DFT results

At the DFT-PBEsol level, Mo4Si8Ti3Zr in C2, no. 5 (ε_[100] = -2.25%, uniaxial) shows a volume of 14.9 Å³ per atom.

According to PET-OMat-S (machine-learned potential), ordered GeTe0.75Se0.25 in R3m, no. 160 has a volume of 27.5 Å³ per atom.

At the DFT-PBE level, HfO2 in P42/nmc, no. 137 shows a volume of 11.3 Å³ per atom. Experiment gives HfO2 (P21/c) a volume of 11.53 Å³/atom (diffraction).

According to DFT-r2SCAN, Al5CuSe8 in F-43m, no. 216 has a volume of 20.9 Å³ per atom.

According to DFT-PBE, Sc2AlP3 in P-6m2 has a volume of 18.4 Å³ per atom.

At the DFT-PBE level, C2TaTi in R3m, no. 160 (-2% (0001) biaxial strain) shows a volume of 13.4 Å³ per atom.

According to DFT-r2SCAN, laffittite (AgAsHgS3) (+1.6% (010) biaxial strain) has a volume of 23.1 Å³ per atom. Measurements on unstrained AgAsHgS3 (Cc) find a volume of 21.86 Å³/atom (diffraction).

At the DFT-PBE level, HfS6SnZr in P3m1, no. 156 shows a volume of 21.8 Å³ per atom.

At the SevenNet-l3i5 (machine-learned potential) level, BaO6SrZr2 in Amm2, no. 38 (ε_[001] = -0.5%, uniaxial) shows a volume of 15.1 Å³ per atom.

At the DFT-PBE level, cubic Laves phase Co2Nb (-1.5% (001) biaxial strain) shows a volume of 12.4 Å³ per atom. Measurements on unstrained Co2Nb (Fd-3m) find a volume of 12.95 Å³/atom (diffraction).

At the DFT-PBE level, C2MoTa in P4/mmm, no. 123 (ε_[110] = -2%, uniaxial) shows a volume of 10.7 Å³ per atom.

According to SevenNet-l3i5 (machine-learned potential), InAlAsSb in R3m has a volume of 29.9 Å³ per atom.

At the DFT-PBEsol level, AlAs4GaIn2 in Pmm2, no. 25 shows a volume of 25.4 Å³ per atom.

According to DFT-PBEsol, CuAu-ordered In0.5Ga0.5P in P-4m2, no. 115 has a volume of 22.6 Å³ per atom.

According to SevenNet-l3i5 (machine-learned potential), cubic O3RuSr has a volume of 12.7 Å³ per atom. In experiments on O3RuSr (Pnma), the volume is 12.08 Å³/atom (diffraction).

According to PET-OMat-S (machine-learned potential), FeNi in Pm-3m, no. 221 has a volume of 11.4 Å³ per atom. As measured, FeNi (P4/mmm) has a volume of 11.49 Å³/atom (diffraction).